Computed values

Within HSE06, rhombohedral Pd₃Ta [#166] is found to have an average volume per atom of 15.2 Å3/atom. Experiment gives Pd3Ta (I4/mmm) a volume of 15.01 Å³/atom (diffraction).
Within rev-vdW-DF2, AlB2P3 [P3m1] is found to have an average volume per atom of 14.5 Å3/atom.